DFT results

Task: estimate the OFR2 result for Ti2NbSi2 [P4/mbm].
Answer: mean atomic volume 15.2 Å3/atom

Task: estimate the r2SCAN+SOC result for Pd2Ag2Al [I4/mmm].
Answer: mean atomic volume 15.5 Å3/atom

Q: What does LDA give for HfNbCSn [P6_3mc]?
A: The mean atomic volume is 15.8 Å3/atom.

Q: What does r2SCAN give for B4P3Sb [Amm2] (-0.75% uniaxial strain along [001])?
A: The mean atomic volume is 13.1 Å3/atom.

Q: What does HSE06 give for Ag2HgSnS2Te2 [Fmm2]?
A: The mean atomic volume is 29.3 Å3/atom.

Q: What does HSE06 give for HfNb3P4 [Pm-3m]?
A: The mean atomic volume is 16.4 Å3/atom.

Task: estimate the PET-OMat-S (machine-learned potential) result for Y2Ir2Cd [Immm].
Answer: mean atomic volume 21.6 Å3/atom

Task: estimate the r2SCAN-L result for ZrAu3 [P6_3/mmc].
Answer: mean atomic volume 18.9 Å3/atom

Q: What does rev-vdW-DF2 give for Ba2AgAuO4 [C2/m]?
A: The mean atomic volume is 18.6 Å3/atom.

Q: What does PET-OMAD-S (machine-learned potential) give for Cu2AgZn [Pm]?
A: The mean atomic volume is 13.3 Å3/atom.

Q: What does MACE-MPA-0 (machine-learned potential) give for Ga3B4P7 [I-4m2] (at 1.5 GPa)?
A: The mean atomic volume is 14.7 Å3/atom.

Task: estimate the HSE06 result for Al2BiSbTe4 [P2/m] (at 3 GPa).
Answer: mean atomic volume 26.2 Å3/atom

Task: estimate the PBEsol result for Sc3RuAg2 [P4/mmm].
Answer: mean atomic volume 18.1 Å3/atom

Task: estimate the r2SCAN+rVV10 result for Ba5Sb2P2 [Cc].
Answer: mean atomic volume 36.4 Å3/atom

Q: What does MS1 give for PbCd2S3 [Imm2]?
A: The mean atomic volume is 28.8 Å3/atom.

As measured, NaInI4 (P21/c) has a volume of 42.34 Å³/atom (diffraction).
Task: estimate the PET-OMat-S+D3(BJ) (machine-learned potential) result for sodium tetraiodoindate [I-4].
Answer: mean atomic volume 44.3 Å3/atom

Task: estimate the HSE06 result for ZnCd5S4Te2 [P1].
Answer: mean atomic volume 27.4 Å3/atom

Experiment gives unstrained MoIr (Pmma) a volume of 14.64 Å³/atom (diffraction).
Task: estimate the HSEsol+SOC result for B19 MoIr [Pmma] (+2% biaxial strain in the (001) plane).
Answer: mean atomic volume 14.7 Å3/atom

Q: What does PBEsol give for Sn2Ge7CSi2 [P1]?
A: The mean atomic volume is 21.7 Å3/atom.

Task: estimate the PET-OMAD-S (machine-learned potential) result for CuCdGaS3 [Cm].
Answer: mean atomic volume 20.2 Å3/atom

Task: estimate the r2SCAN result for MoSi2-type Ti2Zn [I4/mmm].
Answer: mean atomic volume 16.1 Å3/atom

Task: estimate the PBEsol result for Co3Al [Pm-3m].
Answer: mean atomic volume 11.0 Å3/atom

When unstrained Sn (Fd-3m) is measured, the volume is 34.19 Å³/atom (diffraction).
Q: What does TM give for α-elemental tin (+0.8% uniaxial strain along [001])?
A: The mean atomic volume is 34.4 Å3/atom.

Task: estimate the PBEsol result for TaNbV3 [Cm] (at 6 GPa).
Answer: mean atomic volume 14.5 Å3/atom